Formula	Space group	Case	Functional	Volume per atom [A^3/atom]	measured
Cu2Mg7O9	I4/mmm	-	HSE06	9	-
ZnV₂O₆ (zinc metavanadate)	Cmce, No. 64	-	r2SCAN	12	ZnV2O6 (C2): volume 11.07 Å³/atom (diffraction)
Al₂Ir₂Si	P-3m1, No. 164	-	r2SCAN	15	-
AsRb₂Se₂	P2₁/c, No. 14	-	HSE06+D3	35	-
CuMg₂	Fddd, No. 70	-	r2SCAN	18	volume 18.22 Å³/atom (diffraction)
Bi₁₅GdSSe₁₆Te₁₅	P1, No. 1	-	r2SCAN+rVV10	31	-
Ba₁₂HgO₁₈Pt₅	C2/m, No. 12	ISPIN = 1	HSE06	18	-
Mo₃Na₂Ni₂O₁₂	C2/c, No. 15	-	r2SCAN+U	14	-
Cu₂LaSi₂	I4/mmm, No. 139	-	r2SCAN	17	-
O₅₆PdS₈Te₁₅	P1, No. 1	-	r2SCAN+rVV10	14	-
BeCa₁₅O₂₀Zn₄	P1, No. 1	-	r2SCANh	13	-
As₂O₁₂Sc₂SiZr	Imma, No. 74	-	r2SCAN	11	-
LiCuGa2S4	I-42m	-	r2SCAN	19	-
InRh₂SbSn₂	Fmm2, No. 42	-	r2SCAN	20	-
CuHgInTe₃	Cm, No. 8	-	r2SCAN+rVV10	31	-
O₄TaV	I4₁md, No. 109	-	r2SCAN+U	11	-
Mo₇STa₈	P4mm, No. 99	-	r2SCAN+rVV10	17	-
thortveitite-type indium germanate	-	-	r2SCAN	13	volume 12.54 Å³/atom (diffraction)
La₂Th	P-3m1, No. 164	-	r2SCAN+rVV10	34	-
Ag₂Hg₂S₂Se₃Si	C2, No. 5	-	r2SCAN	25	-
C₃H₆B₅P₅O₂₀	P2₁, No. 4	-	HSEsol	10	-
Al₄Mg₃O₉	P-1, No. 2	-	HSE06	9	-
Hg₃Mg₈NbTe₁₂	P1, No. 1	-	r2SCAN+rVV10	34	-
BaSc4Os2SnGe	P4/nmm	-	r2SCAN	22	-
Ir₉O	C2/m, No. 12	-	r2SCAN	14	-
Hf₁₆O₄₈SnZn₁₅	R3, No. 146	-	HSE06	12	-
AlNiSc	P-62m, No. 189	-	r2SCAN	16	-
Al₂O₄V	Imma, No. 74	-	r2SCAN	10	-
CuNi₂P₂	Cmcm, No. 63	-	r2SCAN	13	-
H₃In₂O₆Tl	Pnma, No. 62	-	HSE06+D3	11	-
N₈Pb₂Zr₉	P-3m1, No. 164	-	r2SCAN	15	-
CsSbTeTh	R3m, No. 160	-	r2SCAN+rVV10	41	-